Simulation summary

compound & space group & theory & result & experiment \\
\hline
Ca$_2$PbO$_4$ (calcium plumbate) & Fd-3m & HSE06 & computed least direct gap 2.34 eV; computed band gap with spin-orbit coupling 2.35 eV & Ca2PbO4 (orthorhombic, Pbam): band gap = 2.94 eV (powder) \\
Fe$_5$O$_8$ & P2$_1$/c & r²SCAN+U & computed least direct gap 0.46 eV & - \\
Bi$_{10}$Ca$_2$O$_{17}$ & P1 & HSE06 & computed least direct gap 3.51 eV; computed band gap with spin-orbit coupling 3.26 eV & - \\
beta-gallium(II) sulfide & P6$_3$/mmc & HSE06 & computed least direct gap 2.86 eV; computed band gap with spin-orbit coupling 2.55 eV & smallest direct gap = 2.79 eV (powder, diffuse reflectance), band gap = 2.53 eV (beta polytype, hexagonal, 300 K, photomodulated reflectance) \\